Calculated properties

1. half-Heusler LiZnAs, at 12 GPa: PET-MAD-S 1.6+D3(BJ) (machine-learned potential) mean atomic volume 14.4 Å^3/atom
2. NiCuAl2 (P4/mmm): DFT (PBEsol) mean atomic volume 12.3 Å^3/atom
3. NaInO2 (R-3m), uniaxial strain ∥ [0001]: -2.25%: PBE+D4 mean atomic volume 12.4 Å^3/atom
4. rock-salt LaP: PET-OMAD-S (machine-learned potential) mean atomic volume 26.9 Å^3/atom [experiment: volume 27.34 Å³/atom (diffraction)]